- red lead [No. 135], on the r2SCAN structure: TASK theoretical bandgap 2.05 eV; vs observed: band gap 2.1 eV (n-type)
- filled skutterudite CeFe4P12 [No. 204]: vdW-DF-cx formation enthalpy -0.76 eV atom⁻¹
- cubic perovskite thallium manganese chloride: rVV10 bulk modulus B 40 GPa
- gadolinium hexaboride [No. 221]: HSEsol lattice parameter a 4.076 angstrom; vs observed: a = 4.13 Å (CaB6 type (D21))
- AuIn2 [Fm-3m]: vdW-DF-cx lattice parameter a 6.564 angstrom; vs observed: a = 6.519 Å (CaF2 type)
- half-Heusler ErPdBi: LAK formation enthalpy -0.85 eV atom⁻¹
- α-sodium thioantimonate: B3LYP cell volume per atom 27.1 Å³ per atom; vs observed: volume 23.39 Å³/atom (diffraction)
- C15 CaAl2 [Fd-3m]: DFT (r2SCAN) lattice parameter a 7.977 angstrom; vs observed: a = 8.04 Å (C15 (Cu2Mg type), diffraction)
- fayalite (iron orthosilicate): HSEsol Fe spin magnetic moment m_s 3.46 μ_B; vs observed: ordered moment 4.27 μB (olivine, for Fe, 40 K, neutron powder diffraction)
- 2H-tungsten diselenide [No. 194]: r²SCAN+D4 formation enthalpy -0.62 eV atom⁻¹; vs observed: formation enthalpy -185.5 kJ/mol (powder, 298.15 K, fluorine combustion calorimetry)
- Ag2PdO2 [Immm]: vdW-DF3-opt2 theoretical bandgap 0.00 eV
- 211 MAX phase Ta2AlC: optB88-vdW bulk modulus B 195 GPa; vs observed: bulk modulus 251 GPa (by compression in a diamond-anvil cell)
- hcp holmium [No. 194]: r²SCAN0 bulk modulus B 46 GPa; vs observed: bulk modulus 40.2 GPa (hcp, 300 K)
- boron subphosphide [No. 166]: revTPSS formation enthalpy -0.28 eV atom⁻¹; vs observed: formation enthalpy -129.7 kJ/mol (298 K, from white phosphorus; uncertainty up to 25 kcal/mol; assumed Debye temperature used, vapour equilibrium)
- Cs2AgVS4 [No. 70]: hybrid DFT (HSE06) cell volume per atom 32.3 Å³ per atom; vs observed: volume 30.87 Å³/atom (diffraction)
- NaSmP2S6 [P21/c]: hybrid DFT (HSE06) (remark: 4f levels left out) theoretical minimum vertical gap between the valence and conduction bands 3.93 eV
- GdCd4O(BO3)3 [No. 8]: r²SCAN+D4 formation enthalpy -2.26 eV atom⁻¹
- γ-copper(I) iodide: PBE+D3 speed of sound for longitudinal waves 3.34 km/s, S-wave velocity V_S 1.58 km/s, θ_Debye 175 K; vs observed: longitudinal speed of sound 2.797 km/s (zincblende, single crystal, 300 K, Hill average of single-crystal constants, ultrasonic pulse), Debye temperature 181 K (zincblende)
- silver orthoperiodate [No. 167]: vdW-DF2 cell volume per atom 15.4 Å³ per atom; vs observed: volume 13.63 Å³/atom (diffraction)
- zinc-blende aluminum arsenide [No. 216]: rVV10 ω_TO(Γ) 341 1/cm; vs observed: zone-centre TO phonon 364 cm⁻¹ (zincblende)
- Cd4As2I3 [No. 205]: vdW-DF-cx cell volume per atom 30.3 Å³ per atom; vs observed: volume 30.46 Å³/atom (diffraction)
- CdI2-type MgI2 [P-3m1]: optB86b-vdW formation enthalpy -1.09 eV atom⁻¹; vs observed: formation enthalpy -86 kcal/mol (298 K)
- Heusler Pd2HfAl: AM05 speed of sound for longitudinal waves 4.36 km/s, S-wave velocity V_S 1.52 km/s, θ_Debye 204 K; vs observed: Debye temperature 177 K (cubic Heusler, calorimetric, heat capacity)
- MgZn2-type ScOs2: MS2 total magnetic moment per atom 0.00 μB/atom
- KTP-type potassium titanyl arsenate: r²SCAN+D3 static k value 18.9; vs observed: static permittivity 18
- orthorhombic lanthanum gallate: DFT (PBEsol) formation enthalpy -2.77 eV atom⁻¹
- monoclinic zinc tungstate: DFT (PBE) lattice parameter a 4.733 angstrom, unit cell dimension b 5.826 angstrom, unit-cell edge length c 4.956 angstrom, β angle 90.93 deg; vs observed: a = 4.693, b = 5.721, c = 4.928 Å (diffraction, on the paper's own axes)
- thallium(III) oxide [No. 206]: hybrid DFT (HSE06) cell volume per atom 14.7 Å³ per atom; vs observed: volume 14.61 Å³/atom (diffraction)
- orthorhombic PdS2 [Pbca], on the r2SCAN+rVV10 structure: HSE06 with spin-orbit coupling theoretical bandgap 0.86 eV; vs observed: band gap 0.7 eV
- ZnSc2S4 [Fd-3m]: LAK lattice parameter a 10.584 angstrom; vs observed: a = 10.483 Å (spinel)
- LiV3O8 [P21/m]: optB88-vdW (remark: without LO-TO splitting) highest Γ-point phonon frequency 1025 1/cm
- beta-sodium disulfide: B3LYP theoretical minimum vertical gap between the valence and conduction bands 2.64 eV